In3GaSe3S [P3m1], at 4 GPa / r2SCAN+D3(BJ) (remark: without LO-TO splitting) / maximum zone-center phonon frequency (no LO-TO splitting) 300 1/cm
Ni₃PSn₂Cl [R3m, rhombohedral] / PET-OMat-S (machine-learned potential) (remark: without LO-TO splitting) / maximum zone-center phonon frequency (no LO-TO splitting) 412 1/cm
rhombohedral GeSe [R3m] / DFT (PBE) (remark: without LO-TO splitting) / maximum zone-center phonon frequency (no LO-TO splitting) 159 1/cm [experimental value: GeSe (gamma, hexagonal layered, P63mc): highest zone-centre phonon = 269 cm⁻¹ (Raman spectroscopy)]
Ba₂CeCrS₆ [P4/mmm, tetragonal] / PET-OMat-S (machine-learned potential) (remark: without LO-TO splitting) / maximum zone-center phonon frequency (no LO-TO splitting) 359 1/cm